Computed values

According to r2SCAN, CrFeAs₄ (P2/m) has a V/N of 16.4 Å³/atom.
According to r2SCAN+rVV10, KBaP (Pnma) has a V/N of 37.1 Å³/atom.
At the r2SCAN level, CaNiZnGe₂ (I4̄m2) shows a V/N of 17.3 Å³/atom.
According to HSE06, Mg₃TeO₆ (R3) has a V/N of 10.6 Å³/atom.
At the r2SCAN level, MoIrGe (Pnma) shows a V/N of 15.1 Å³/atom.
At the PBEsol level, MgGa2 (Imma) shows a V/N of 18.3 Å³/atom. In the lab, MgGa2 (P63/mmc) shows a volume of 19.01 Å³/atom (diffraction).
At the vdW-DF-cx level, PbTaS₂ (P6₃/mmc) shows a V/N of 21.4 Å³/atom.
According to r2SCAN+D4, ordered Hf₀.₅Ti₀.₅Br₂ (Pmmn) has a V/N of 23.9 Å³/atom.
At the PBEsol level, Na₅Si(PO₄)₃ (R3c) shows a V/N of 10.8 Å³/atom.
At the r2SCAN level, Na₃AlF₆ (R3) shows a V/N of 11.9 Å³/atom. Measurements on Na3AlF6 (P21/c) find a volume of 11.74 Å³/atom (diffraction).
At the r2SCAN level, Zr₅Pb₃Ge (P6₃/mcm) shows a V/N of 22.2 Å³/atom.
At the PBEsol level, Zn₃F₇ (Pmmm) shows a V/N of 13.4 Å³/atom.
At the r2SCAN level, Ga₂S₃ (Cm) shows a V/N of 22.0 Å³/atom. As measured, Ga2S3 (Cc) has a volume of 21.34 Å³/atom (294 K, diffraction).
According to HSE06, CaCu4P2 (R-3m) has a V/N of 15.1 Å³/atom.
At the r2SCAN level, KCu₄S₃ (P4/mmm) shows a V/N of 17.3 Å³/atom.
According to r2SCAN, TlReO4 (Cmc21) has a V/N of 18.6 Å³/atom. As measured, TlReO4 (P21/c) has a volume of 18.22 Å³/atom (diffraction).
According to HSE06, BaHfP₂ (R3̄m) has a V/N of 24.5 Å³/atom.
At the r2SCAN level, LiBaAuBiP (P4/nmm) shows a V/N of 24.7 Å³/atom.
According to r2SCAN, ScRhH₄ (Cmcm) has a V/N of 8.2 Å³/atom.
According to PBE, Sr₅HgGe₂ (I4/mcm) has a V/N of 35.2 Å³/atom.
According to r2SCAN, KBaAlF6 (F-43m) has a V/N of 14.4 Å³/atom.
At the r2SCAN level, BaSn₂O₃ (R3̄m) shows a V/N of 23.2 Å³/atom.
According to HSE06+D3, YMgCI (P3̄m1) has a V/N of 20.6 Å³/atom.
At the r2SCAN level, CaLa₃Ni₂N₂ (Amm2) shows a V/N of 20.1 Å³/atom.
At the r2SCAN level, α-Mg₂GeO₄ shows a V/N of 10.9 Å³/atom. Experiment gives Mg2GeO4 (Fd-3m) a volume of 10.01 Å³/atom (diffraction).
According to r2SCAN, BaCu (P6₃/mmc) has a V/N of 35.9 Å³/atom.
According to HSE06, CaGeSiO₅ (C2/c) has a V/N of 10.8 Å³/atom.
According to r2SCAN+rVV10, ZnGe₂Se₃ (P3m1) has a V/N of 23.4 Å³/atom.
At the r2SCAN+rVV10 level, NaGaPb2 (C2221) shows a V/N of 29.3 Å³/atom.
At the r2SCAN level, CdP2 (Pna21) shows a V/N of 23.4 Å³/atom. In the lab, it shows a volume of 23.07 Å³/atom (diffraction).
According to r2SCAN, AlSiS4 (I-4) has a V/N of 22.3 Å³/atom.
At the r2SCAN+rVV10 level, Lu2SbCl2 (P-3m1) shows a V/N of 26.1 Å³/atom.